Computed values

formula	symmetry	case	theory	remark	result	observed
Sm$_5$In$_2$Te$_2$	Cmce, No. 64	-	r²SCAN+rVV10	-	modulus of elasticity in shear 28 GPa; elastic modulus 73 GPa	-
Cd$_2$GeS$_4$	I$\bar{4}$2m, No. 121	-	DFT (r2SCAN)	-	enthalpy of formation -0.64 eV atom⁻¹	-
Nb$_3$C$_2$	Immm, No. 71	(010) face	the study of adsorption in HSE06 (starting from r²SCAN's structures)	-	E$_{ad}$ of H using HSE06 -1.12 eV; E$_{ad}$ of Cl using HSE06 -2.59 eV; hydrogen adsorption energy minus chlorine adsorption energy with the HSE06 hybrid functional 1.47 eV	-
Sc$_2$NbN$_3$	P$\bar{3}$m1, No. 164	-	DFT (r2SCAN)	-	modulus of elasticity in shear 174 GPa; elastic modulus 423 GPa	-
LaSbO$_4$	P2$_1$/c, No. 14	-	hybrid DFT (HSE06)	-	computed band gap 4.96 eV	-
CaMg$_3$Al$_8$	P3m1, No. 156	-	DFT (r2SCAN)	-	enthalpy of formation -0.09 eV atom⁻¹	-
Cr	Im-3m	-	DFT (r2SCAN)	-	modulus of elasticity in shear 122 GPa; elastic modulus 265 GPa	shear modulus = 115 GPa (polycrystal, 298 K), Young's modulus = 279 GPa (bcc)
La$_4$Pd$_3$Sn	Pmm2, No. 25	P interstitial defect (P$_{\mathrm{i}}$)	DFT (r2SCAN)	-	binding energy of a single interstitial P atom 1.88 eV; lattice volume expansion due to a single phosphorus interstitial 19.0 Å^3; Δμ$_{tot}$ of the cell upon incorporation of a single P atom 0.00 μB	-
In$_4$GeAs$_2$Te	I$\bar{4}$2m, No. 121	-	hybrid DFT (HSE06)	-	computed band gap 0.33 eV	-
La$_3$Si	P4$_2$/n, No. 86	(201) face	DFT-PBEsol	-	surface formation energy 0.97 J/m²	-
ZnGeBiAs	R3m, No. 160	-	r²SCAN+rVV10	-	modulus of elasticity in shear 24 GPa; elastic modulus 63 GPa	-
Sr$_8$GaAl$_{11}$O$_{24}$Se$_2$	P$\bar{4}$, No. 81	(211) face	DFT (r2SCAN)	-	surface formation energy 1.31 J/m²	-
Na$_2$AsSe$_2$S	C2/m, No. 12	(110) face	r²SCAN+rVV10	the crystal distorts in a learned potential	semilocal EA 3.84 eV; IE (semilocal DFT) 5.26 eV	-
BaWO$_4$-II	-	-	DD-r²SCANH with spin-orbit coupling	-	energy by which the lowest direct gap exceeds the band gap with the DD-r2SCANH functional 0.09 eV	-
Zr3BiTe	P21/m	-	r²SCAN+rVV10	-	crystal elongation from the Wulff construction 1.16; flatness of the equilibrium crystal shape 1.27; dominant facet family's share of the equilibrium crystal shape (ECS) area 28 %; Wulff-shape surface energy Σγ_hkl A$_{hkl}$/ΣA_hkl 1.16 J/m²; E$_f$ of a 5 nm nanoparticle -0.443 eV atom⁻¹; Wulff shape sphericity Ψ 0.91	-
ZnGeTeO$_6$	P312, No. 149	-	DFT (r2SCAN)	-	ε$_{elec}$ from r2SCAN 3.90	-
Sc6S5	C2/m	-	r²SCAN+rVV10	-	enthalpy of formation -1.96 eV atom⁻¹	-
Tl6SnBr8	R-3	(11-26) surface	r²SCAN+rVV10	-	surface formation energy 0.23 J/m²	-
KTlGeTe$_5$	I4/mcm, No. 140	neutral Te monovacancy (V$_{\mathrm{Te}}$), Te-rich conditions	DFT (r2SCAN)	-	formation energy 0.61 eV	-
Gd2Pt	Pnma	-	DFT (r2SCAN)	-	average volume per atom 25.7 Å3/atom	volume = 25.52 Å³/atom (diffraction)
wolframite-type MnMoO$_4$	-	double counting: following, kelvin: 600	r²SCAN+DMFT at 600 K	-	smaller of the magnetic-ion shares of the valence and conduction band edge states in DMFT, taken as 0 when no gap exists or a wide band sets it 4 %	-
HgCd$_2$S$_3$	Cc, No. 9	substitutional P on the S site (P$_{\mathrm{S}}$)	r²SCAN+rVV10, against HSE06's band edges	-	deepest defect level measured from the nearest band edge 0.58 eV; donor ionization energy ΔE$_D$ from the conduction band edge 0.95 eV; acceptor level above the VBM 0.58 eV; defect capture barrier E$_b$ (classical) 1.83 eV; acceptor PL peak energy 1.10 eV	-
Zr16H	P3m1	no spin	DFT (r2SCAN)	-	ρ 6.39 g/cm^3; crystal binding energy relative to isolated atoms 5.51 eV atom⁻¹; DOS at E$_F$ 0.858 per eV per atom	-
ZrCoSi	Pnma, No. 62	-	r²SCAN, from the Fermi surface	-	⟨ω$_p$⟩ 1.85 eV	-